Zr3N4 [I-43d] by DFT-PBEsol -> lowest optical phonon frequency at Γ (imaginary shown as negative) 60.23 cm^-1, ⟨ε_∞⟩ 7.371, n_∞ (orientational average) 2.715, refractive index difference n_e − n_o 0.000; vs experiment: Zr3N4 (phase not stated): refractive index = 3.2
rhombohedral Ni3S2, -3% equibiaxial strain in (0001) by MACE-MPA-0 (machine-learned potential) -> lowest optical phonon frequency at Γ (imaginary shown as negative) 164.8 cm^-1
TaTi [Cmmm, #65], +3% equibiaxial strain in (001), other strain components zero by DFT-PBEsol -> lowest optical phonon frequency at Γ (imaginary shown as negative) -64.55 cm^-1
PtS [P42/mmc], +2% biaxial strain in the (001) plane, other dimensions held by DFT-PBEsol -> lowest optical phonon frequency at Γ (imaginary shown as negative) 104.9 cm^-1
BiNaO6Zr2 [R3, #146], +2% equibiaxial strain in (10-10), other strain components zero by DFT (r2SCAN) -> lowest optical phonon frequency at Γ (imaginary shown as negative) 88.01 cm^-1, ⟨ε_∞⟩ 4.650, n_∞ (orientational average) 2.156
AsIn3P2 [P3m1, #156], +1.5% equibiaxial strain in (0001) by DFT (LDA) -> lowest optical phonon frequency at Γ (imaginary shown as negative) 42.85 cm^-1
Al3PAs2 [Imm2] by CHGNet 0.3.0 (machine-learned potential) -> lowest optical phonon frequency at Γ (imaginary shown as negative) 43.87 cm^-1
fluorite-type NiSi2 by DFT-PBE -> lowest optical phonon frequency at Γ (imaginary shown as negative) 297.4 cm^-1
β-Cl2Mg [P-3m1, #164], +1.5% equibiaxial strain in (0001), other strain components zero by rVV10 -> lowest optical phonon frequency at Γ (imaginary shown as negative) 150.9 cm^-1
O6Pb2SnTi [R3m, #160] by DFT-PBE -> lowest optical phonon frequency at Γ (imaginary shown as negative) -90.13 cm^-1, ⟨ε_∞⟩ 6.638, n_∞ (orientational average) 2.576, refractive index difference n_e − n_o -0.041
HfN2Ti [P-6m2, #187] by PET-OMAD-S (machine-learned potential) -> lowest optical phonon frequency at Γ (imaginary shown as negative) 184.1 cm^-1
S4SnTi [P-3m1, #164] by PBE+D3(BJ) -> lowest optical phonon frequency at Γ (imaginary shown as negative) 32.21 cm^-1
Ag2SrTe4Zr [Cmm2, #35] by DFT-PBE -> lowest optical phonon frequency at Γ (imaginary shown as negative) 39.90 cm^-1
Ge2W [I4/mmm, #139], +0.5% equibiaxial strain in (100) by DFT-PBEsol -> lowest optical phonon frequency at Γ (imaginary shown as negative) 169.3 cm^-1
rhombohedral Sb [R-3m], -2.4% biaxial strain in the (0001) plane by DFT-PBEsol -> lowest optical phonon frequency at Γ (imaginary shown as negative) 105.4 cm^-1
BiIn2Sb [P4mm, #99] by PBE+D3(BJ) -> lowest optical phonon frequency at Γ (imaginary shown as negative) 45.52 cm^-1
trigonal Te [P3221, #154], +3.6% strain applied along the [0001] axis by PET-MAD-S 1.6 (machine-learned potential) -> lowest optical phonon frequency at Γ (imaginary shown as negative) 77.29 cm^-1
AlAu6F12Ga [R-3m, #166] by PET-MAD-S 1.6 (machine-learned potential) -> lowest optical phonon frequency at Γ (imaginary shown as negative) -101.4 cm^-1
Al5PAs4 [I-4], -1.5% biaxial strain in the (001) plane by PET-OMat-S+D3(BJ) (machine-learned potential) -> lowest optical phonon frequency at Γ (imaginary shown as negative) 110.0 cm^-1
Mg2PdZn [P4/mmm, #123], -0.5% strain applied along the [001] axis by DFT-PBEsol -> lowest optical phonon frequency at Γ (imaginary shown as negative) 99.08 cm^-1
P3Sn [R-3m, #166] by PET-MAD-S 1.6 (machine-learned potential) -> lowest optical phonon frequency at Γ (imaginary shown as negative) 76.39 cm^-1
AgF6Na2Sc [Fm-3m, #225] by DFT-PBEsol -> lowest optical phonon frequency at Γ (imaginary shown as negative) -131.4 cm^-1
ZrVN2 [P-3m1], -4.5% biaxial strain in the (0001) plane, other dimensions held by SevenNet-l3i5 (machine-learned potential) -> lowest optical phonon frequency at Γ (imaginary shown as negative) 165.1 cm^-1
orthorhombic FeSe2, +1.5% strain applied along the [001] axis by MACE-MPA-0 (machine-learned potential) -> lowest optical phonon frequency at Γ (imaginary shown as negative) 113.5 cm^-1
O6ReW, freestanding sheet, biaxial in-plane strain ε = +1.2% by DFT-PBE -> lowest optical phonon frequency at Γ (imaginary shown as negative) 47.36 cm^-1
WC-type MoN [P-6m2], -1% uniaxial strain along [1-100] by PET-MAD-S 1.6 (machine-learned potential) -> lowest optical phonon frequency at Γ (imaginary shown as negative) 302.2 cm^-1
ZnO [P42/mnm], -1% uniaxial strain along [001] by RPBE -> lowest optical phonon frequency at Γ (imaginary shown as negative) 58.26 cm^-1
AlGaN2 [P3m1, #156], +1% equibiaxial strain in (0001) by DFT-PBE -> lowest optical phonon frequency at Γ (imaginary shown as negative) 117.2 cm^-1, ⟨ε_∞⟩ 5.250, n_∞ (orientational average) 2.291, refractive index difference n_e − n_o 0.026; vs experiment: Al0.5Ga0.5N (alloy, P63mc): electronic permittivity = 4.4 (film, in the basal plane, infrared ellipsometry)
AsBiGa2 [P3m1, #156] by MACE-MPA-0 (machine-learned potential) -> lowest optical phonon frequency at Γ (imaginary shown as negative) 39.28 cm^-1
PbSe2Ta [P-6m2, #187], -1% strain applied along the [11-20] axis by DFT (r2SCAN) -> lowest optical phonon frequency at Γ (imaginary shown as negative) 21.83 cm^-1
NbWSe4 [P-6m2] by DFT (LDA) -> lowest optical phonon frequency at Γ (imaginary shown as negative) 26.53 cm^-1
Ni3Pd [Fm-3m, #225], under 8 GPa by DFT-PBE -> lowest optical phonon frequency at Γ (imaginary shown as negative) 183.6 cm^-1